Calculated properties

We ran GGA-PBEsol on rhombohedral InGa2AlO6 in R3 (uniaxial strain ε = -2% along [11-20]) and found that its cell parameter along the c axis is 13.65 Å, its D_calc is 6.259 g/cm^3, its mean nearest-neighbor separation is 1.921 Å, its shortest bond length from Ga to its first coordination sphere is 1.924 Å, its maximum first-shell bond length around gallium is 2.140 Å and its mean transverse strain ε_trans is 0.666 %. When tetragonal MgSnZn2O4 in P-42m (P = 12 GPa) is calculated with GGA-PBE, the volume per atom is 13 Å³ per atom. We ran GGA-PBEsol on rhombohedral Fe2AsBr in R-3m and found that its formation energy is 0.2 eV/atom. We ran HSE06@PBE on hexagonal ordered W0.5Mo0.5Se2 in P-6m2 ((0001) biaxial strain, ε = -0.75%) and found that its theoretical E_g (direct) is 2.056 eV. In the lab, unstrained W0.5Mo0.5Se2 (alloy, P63/mmc) shows a smallest direct gap of 1.56 eV (optical absorption at room temperature).